Simulation summary

Formula, Symmetry, Case, Theory, Result, expt.
Sn6S5Se, "P-3m1, trigonal", -, PBEsol, density 5.470 g/cm^3; average nearest-neighbor distance 2.880 Å; a-axis lattice constant 4.084 Å; lattice constant c 20.00 Å; average of the 6 shortest interatomic distances from the Sn site 2.888 Å, -
BaCaSn2O6, "P4/mmm, tetragonal", -, LDA, density 6.511 g/cm^3; average nearest-neighbor distance 2.164 Å; a-axis lattice constant 4.026 Å; lattice constant c 8.039 Å; average of the 6 shortest interatomic distances from the Sn site 2.012 Å, -
HgNiO2, "R-3m, rhombohedral", -, PBEsol, density 9.859 g/cm^3; average nearest-neighbor distance 2.137 Å; a-axis lattice constant 2.853 Å; lattice constant c 20.88 Å; average of the 6 shortest interatomic distances from the Hg site 2.853 Å, -
Ag5BiS4Cl2, Amm2, -, PBEsol, density 5.848 g/cm^3; average nearest-neighbor distance 2.499 Å; a-axis lattice constant 7.612 Å; length of lattice vector b 11.72 Å; lattice constant c 6.030 Å; average of the 4 shortest interatomic distances from the Bi site 2.530 Å, -
Ta2I2F11, "C2, monoclinic", -, r²SCAN+D3(BJ), "density 5.213 g/cm^3; average nearest-neighbor distance 1.998 Å; ∠(a, c) of the conventional cell 108.5 °; average of the 6 shortest interatomic distances from the Ta site 1.919 Å", -
ScHO2, "Cmc2_1, orthorhombic", -, r²SCAN+D3(BJ), density 3.093 g/cm^3; average nearest-neighbor distance 1.536 Å; a-axis lattice constant 3.249 Å; length of lattice vector b 12.78 Å; lattice constant c 4.033 Å; minimum Sc–neighbor distance d_min 2.075 Å, "ScHO2 (orthorhombic, Cmcm): density 3020 kg/m³"
TiNbSi4, "Amm2, orthorhombic", -, PBEsol, density 4.909 g/cm^3; average nearest-neighbor distance 2.502 Å; a-axis lattice constant 3.578 Å; length of lattice vector b 3.524 Å; lattice constant c 13.58 Å; average of the 10 shortest interatomic distances from the Nb site 2.697 Å, -
W2Re2SSe7, "P3m1, trigonal", -, r²SCAN+D3(BJ), density 9.173 g/cm^3; average nearest-neighbor distance 2.501 Å; a-axis lattice constant 3.287 Å; lattice constant c 25.63 Å; average of the 6 shortest interatomic distances from the W site 2.504 Å, -
AuCu2Br3, "P3m1, trigonal", -, PBEsol, density 6.628 g/cm^3; average nearest-neighbor distance 2.411 Å; a-axis lattice constant 3.955 Å; lattice constant c 20.86 Å; average first-shell bond length around the Br site 2.433 Å, -
MgSc2HfO6, Imm2, -, r2SCAN, density 5.407 g/cm^3; average nearest-neighbor distance 2.013 Å; a-axis lattice constant 5.608 Å; length of lattice vector b 8.291 Å; lattice constant c 5.135 Å; average first-shell bond length around the Hf site 1.926 Å, -
La2ZnZrO6, "R-3, rhombohedral", -, PBEsol, density 6.725 g/cm^3; average nearest-neighbor distance 2.131 Å; a-axis lattice constant 5.761 Å; lattice constant c 13.67 Å; average of the 6 shortest interatomic distances from the Zr site 2.076 Å, -
silver, "Cmcm, orthorhombic", -, PBE, density 9.546 g/cm^3; average nearest-neighbor distance 2.834 Å; a-axis lattice constant 2.834 Å; length of lattice vector b 9.192 Å; lattice constant c 2.882 Å; minimum Ag–neighbor distance d_min 2.834 Å, Ag (Fm-3m): density 10.5 g/cm³ (bulk)
HfGeSiN4, "Pm, monoclinic", -, PBE, "density 5.956 g/cm^3; average nearest-neighbor distance 1.821 Å; a-axis lattice constant 8.129 Å; length of lattice vector b 3.146 Å; lattice constant c 8.208 Å; ∠(a, c) of the conventional cell 117.1 °", -
W2NbGe2Si4, "C2/m, monoclinic", -, r2SCAN, "density 9.255 g/cm^3; average nearest-neighbor distance 2.625 Å; a-axis lattice constant 12.28 Å; length of lattice vector b 4.614 Å; lattice constant c 4.634 Å; ∠(a, c) of the conventional cell 101.0 °", -
NaZnHBr2, "Pmmm, orthorhombic", -, PBEsol, density 4.268 g/cm^3; average nearest-neighbor distance 2.400 Å; a-axis lattice constant 3.510 Å; length of lattice vector b 3.736 Å; lattice constant c 7.393 Å; average of the 2 shortest interatomic distances from the Br site 2.690 Å, -
K2Ge2PSb, "P3m1, trigonal", -, PBE, density 3.524 g/cm^3; average nearest-neighbor distance 2.876 Å; a-axis lattice constant 4.014 Å; lattice constant c 12.70 Å; average of the 3 shortest interatomic distances from the Ge site 2.629 Å, -
LiGaHf2O6, "P4/mmm, tetragonal", -, PBE, density 6.466 g/cm^3; average nearest-neighbor distance 2.199 Å; a-axis lattice constant 4.080 Å; lattice constant c 8.169 Å; average of the 6 shortest interatomic distances from the Hf site 2.049 Å, -
ZnMn4O8, R-3m, -, PBEsol, density 5.044 g/cm^3; average nearest-neighbor distance 1.925 Å; a-axis lattice constant 5.612 Å; lattice constant c 14.96 Å; average of the 6 shortest interatomic distances from the Zn site 2.139 Å, -
bcc Sn, Im-3m, -, r2SCAN, density 7.310 g/cm^3; average nearest-neighbor distance 3.272 Å; a-axis lattice constant 3.778 Å; minimum Sn–neighbor distance d_min 3.272 Å, "Sn (β, white, I41/amd): density 7298 kg/m³ (298 K)"
Pb4CI4, "I4/mmm, tetragonal", -, r2SCAN, density 7.769 g/cm^3; average nearest-neighbor distance 3.008 Å; a-axis lattice constant 5.576 Å; lattice constant c 18.54 Å; average first-shell bond length around the Pb site 2.729 Å, -
rock-salt indium nitride, "Fm-3m, cubic", -, PBEsol, density 8.509 g/cm^3; average nearest-neighbor distance 2.325 Å; a-axis lattice constant 4.650 Å; average of the 6 shortest interatomic distances from the N site 2.325 Å, InN (P63mc): density 6.88 g/cm³
HfZr2NbO8, Pmm2, -, PBE, density 7.120 g/cm^3; average nearest-neighbor distance 2.066 Å; a-axis lattice constant 3.603 Å; length of lattice vector b 3.603 Å; lattice constant c 10.45 Å; average of the 4 shortest interatomic distances from the Nb site 2.046 Å, -
TiPtSi, Pnma, -, PBEsol, density 10.32 g/cm^3; average nearest-neighbor distance 2.463 Å; a-axis lattice constant 6.302 Å; length of lattice vector b 3.780 Å; lattice constant c 7.327 Å; average of the 12 shortest interatomic distances from the Pt site 2.740 Å, "a = 6.335, b = 3.801, c = 7.336 Å (powder XRD, on the paper's own axes)"
ZnSnO2, "Pmm2, orthorhombic", -, PBE+D3(BJ), density 5.483 g/cm^3; average nearest-neighbor distance 2.067 Å; a-axis lattice constant 5.499 Å; length of lattice vector b 5.521 Å; lattice constant c 8.621 Å; average of the 4 shortest interatomic distances from the Zn site 2.014 Å, -
MoCr2Ge6, C222, -, PBE, density 8.063 g/cm^3; average nearest-neighbor distance 2.591 Å; a-axis lattice constant 4.765 Å; length of lattice vector b 8.221 Å; lattice constant c 6.683 Å; average of the 10 shortest interatomic distances from the Ge site 2.695 Å, -
SnPb3Se3Te, "Pm, monoclinic", -, rVV10, "density 7.241 g/cm^3; average nearest-neighbor distance 3.050 Å; a-axis lattice constant 4.516 Å; length of lattice vector b 4.455 Å; lattice constant c 12.59 Å; ∠(a, c) of the conventional cell 90.41 °", -
Ta3PbS6, "P6_3/mcm, hexagonal", -, LDA, density 7.584 g/cm^3; average nearest-neighbor distance 2.483 Å; a-axis lattice constant 5.699 Å; lattice constant c 14.67 Å; average of the 6 shortest interatomic distances from the Pb site 2.866 Å, "c = 14.84 Å (single crystal, single-crystal XRD of)"
Sr2BiTaO6, "P4/mmm, tetragonal", -, PBEsol, density 7.268 g/cm^3; average nearest-neighbor distance 2.226 Å; a-axis lattice constant 4.225 Å; lattice constant c 8.463 Å; average of the 6 shortest interatomic distances from the Bi site 2.178 Å, -
LiInCo2O4, "C2/m, monoclinic", -, PBEsol, "density 6.449 g/cm^3; average nearest-neighbor distance 2.065 Å; a-axis lattice constant 10.09 Å; length of lattice vector b 3.073 Å; lattice constant c 5.090 Å; ∠(a, c) of the conventional cell 97.96 °", -
Al6P2AsSb3, "Pmm2, orthorhombic", -, PBEsol, density 3.686 g/cm^3; average nearest-neighbor distance 2.505 Å; a-axis lattice constant 4.139 Å; length of lattice vector b 4.139 Å; lattice constant c 17.46 Å; average of the 4 shortest interatomic distances from the Al site 2.533 Å, -
Cu5Zn8, I-43m, +0.5% biaxial strain in the (001) plane, PBE, density 7.915 g/cm^3; average nearest-neighbor distance 2.551 Å; minimum first-shell coordination distance d_min of Cu 2.541 Å; distance from copper to the furthest atom in its first coordination sphere 2.842 Å; strain along the (001) plane normal -0.357 %, -
ZrPtS4, P2/m, -, PBE+D3(BJ), "density 5.828 g/cm^3; average nearest-neighbor distance 2.449 Å; a-axis lattice constant 5.627 Å; length of lattice vector b 3.607 Å; lattice constant c 5.827 Å; ∠(a, c) of the conventional cell 92.91 °", -